Calculated properties

At the BEEF-vdW level, C10H4Cl5NO2S [P-1] (-1% uniaxial strain along [001]) shows a V/N of 16.7 Å³/atom. As measured, unstrained C10H4Cl5NO2S (P-1) has a volume of 15.86 Å³/atom (294 K, diffraction). At the PBEsol level, KCNS [Pbcm] (+1% uniaxial strain along [100]) (remark: without LO-TO splitting) shows a highest Γ-point phonon frequency of 2060 cm-1. At the SOGGA level, Ca5Au4Mg [P4/mmm] shows a calculated band gap of 0.00 eV. According to LDA, B1 InN (remark: without LO-TO splitting) has a highest Γ-point phonon frequency of 287 cm-1. Experimentally, InN (F-43m) has a highest zone-centre phonon of 457 cm⁻¹ (film, Raman scattering). At the HSE06 level, Pb3Mg2S5 [I4/mmm] shows a calculated band gap of 1.16 eV. According to PBEsol, V3Te2Se2 [C2/m] (spins alternating (010) planes) has a V/N of 19.1 Å³/atom. According to GAM, Mn2Pd5Cu [I4/mmm] has a density of states within about 0.2 eV of the Fermi energy of 0.593 states/eV per atom, a spin polarisation near the Fermi level of -21.39 % and a maximum site-projected spin moment of 4.201 μ_B. At the HSE06+D3(BJ) level, C6H8N2O2Se [P21/c] (on the lattice of C6H8N2O2S) (remark: doubtful: the k-points may have missed a band edge, or a crossing of bands) shows an electron effective mass of 1.92 mₑ. At the TM level, BaLa5S8 [I-4] shows a formation energy per atom of -2.34 eV/atom. At the MACE-MPA-0 (machine-learned potential) level, Mo2RhAl [P4/mmm] shows a V/N of 14.9 Å³/atom. At the MS-B86bl level, corundum-type V2O3 (-0.5% biaxial strain in the (11-20) plane) shows a density of states within about 0.2 eV of the Fermi energy of 0.359 states/eV per atom, a spin polarisation near the Fermi level of 100 % and a maximum site-projected spin moment of 1.915 μ_B. Experiment gives unstrained V2O3 (R-3c) an ordered moment of 1.2 μB (for V). At the r2SCAN level, orthorhombic BaSi2 (-1.5% biaxial strain in the (010) plane) shows a mh* (harmonic average over directions) of 0.512 mₑ, an E_strain of 2.952 meV per atom and a half-trace of the in-plane stress tensor (compression negative) of -1.069 GPa. According to PET-OMat-S (machine-learned potential), Co2AlSn [P4/mmm] (P4/mmm order with 67% unlike pairs) has a V/N of 13.7 Å³/atom. At the HISS level, Sr2ZrHfO6 [Fm-3m] shows an electron effective mass of 0.48 mₑ. At the MACE-MPA-0 (machine-learned potential) level, Ta4Ga3Al [Pmm2] shows a V/N of 16.3 Å³/atom. According to PET-OMAD-S (machine-learned potential), GePb11 [P31m] has a formation energy per atom of 0.26 eV/atom. At the PBEsol+D3 level, As4GeS8 [F-43m] (at 4.5 GPa) shows a V/N of 19.8 Å³/atom. According to PBEsol, Hg2Mg5S4Se3 [R3m] (+3% biaxial strain in the (11-20) plane) has an E_strain of 10.43 meV per atom and a half-trace of the in-plane stress tensor (compression negative) of 2.330 GPa. At the TPSSh level, Cs2InBiI6 [Fm-3m] shows a calculated Eg^dir of 0.980 eV. At the PBEsol+SOC level, TaRhCoPt [Pmmm] (-0.5% uniaxial strain along [001]) shows a magnetization M of 0.17 μ_B/atom. At the PET-OMat-S (machine-learned potential) level, W6AgSe8 [R-3] shows a formation energy per atom of -0.29 eV/atom. At the HSE06 level, YSe [Fm-3m] (on the lattice of YS) shows a calculated band gap of 0.00 eV. In the lab, unstrained YSe (Fm-3m) shows a band gap of 0 eV (a metal, no gap). According to PBEsol, Sc4In3N7 [I4/mmm] (at 6 GPa) has a mh* (harmonic average over directions) of 0.478 mₑ and a median optical excitation energy of 4.945 eV. According to PBEsol, Rh8FeCo [Cmmm] has a magnetization M of 0.43 μ_B/atom.